Simulation summary

Calculations on Mo2W (I4/mmm, No. 139) with GGA-PBEsol yield a theoretical density of 13.46 g/cm³, a signed distance to the hull of all other phases (positive above) of 1 meV/atom and a total density of states (TDOS) at EF of 0.55 per eV per atom.
Calculations on CuSiB6 (Cmce, No. 64) with HSE yield a calculated smallest direct gap of 1.97 eV.
Calculations on Mn2B (P-1, No. 2) with r²SCAN yield a shear modulus G of 109 GPa and an elastic modulus (E) of 250 GPa.
Calculations on Ba8Sr7Y9Al8O39N (Pm) (site: Y1) with PBEsol ΔSCF, scaled to measurement yield an estimated E_abs (Ce³⁺, lowest 4f→5d) of 2.52 eV.
Calculations on Nb3Ru7O20 (P2/c, No. 13) with r²SCAN yield a B0 of 234 GPa.
With r2SCAN+rVV10, we obtain for SnAl2BeAs4 (I-4, No. 82) a B0 of 74 GPa.
With HSE, we obtain for Zn3HgTe4 (I-42m, No. 121) a calculated smallest direct gap of 1.62 eV and a calculated E_gap with SO coupling of 1.32 eV.
With r2SCAN+rVV10, we obtain for RbZnP (P63/mmc) a net magnetization of 0.00 Bohr magnetons per atom.